formula & space group & case & experiment & theory & remark & result \\
\hline
zinc blende gallium antimonide & #216 & - & highest zone-centre phonon = 226 cm⁻¹ (by Raman scattering, on a bulk sample) & LDA & without LO-TO splitting & highest Γ-point phonon frequency 229 cm-1 \\
In3GaP4 & #215 & - & In0.75Ga0.25P (P63mc): band gap = 1.6 eV (nanostructure, 10 K, photoluminescence assigned to band-to-band emission) & HSEsol & - & calculated VBM–CBM gap 1.36 eV \\
beta-H2CoO2 & - & - & - & LDA+U & doubtful: the average over energy may be far from the value at the Fermi level itself, and can even change the other way & near-Fermi-level density of states (DOS, window half-width ≈ 0.2 eV) 0.922 states/eV per atom \\
Co4Cu3Al7 & P3m1 & -1.6% uniaxial strain along [11-20] & - & PBE & - & near-Fermi-level density of states (DOS, window half-width ≈ 0.4 eV) 0.632 states/eV per atom; spin polarization around the Fermi energy -30.99 %; highest spin moment of any atom 1.196 Bohr magnetons; strain-induced change in total energy 1.483 meV atom⁻¹; σ (uniaxial, tension positive) -2.304 GPa \\
SnSi2Ge3 & #119 & under biaxial strain of -0.75% in the (001) plane & - & PBE & - & V/N 24.3 Å³ per atom \\
In3GaSe2S2 & #156 & under biaxial strain of +3% in the (0001) plane & - & GW (G0W0 from PBE) & - & calculated VBM–CBM gap 0.27 eV \\
ScIn2GaO6 & #146 & under biaxial strain of -2.4% in the (0001) plane & - & HSE06 & - & calculated E_g (direct) 4.032 eV \\
YCd4SbO4 & P4/mmm & - & - & r2SCAN & - & G_VRH 33.14 GPa; VRH Young's modulus 88.29 GPa; stiffness matrix element C11 139.2 GPa; stiffness matrix element C12 86.42 GPa; stiffness matrix element C13 55.64 GPa \\